Computed values

C15 Co₂Nb (Fd3̄m), Co-site Hf, 1 out of 16 by DFT-HSE06 (remark: doubtful: it includes the strain energy of another functional's geometry) → ΔE_sub -0.3 eV
Al₂Ru (I4/mmm), (001) facet, 12.6 Å slab by AM05 → calculated E_g 0.0 eV [measured: bulk Al2Ru (Fddd): band gap = 0.3 eV (polycrystal, 95% dense, Arrhenius fit of resistivity above 500 K)]
Al₄YMg (Immm), (100) facet, 6.7 Å slab by DFT-HSE06 (remark: doubtful) → density of states within about 0.2 eV of the Fermi energy 0.356 states/eV per atom
RhSn (P-3m1), Cu substituting for Rh, 1 in 18 by DFT-HSE06 → ΔE_sub 1.0 eV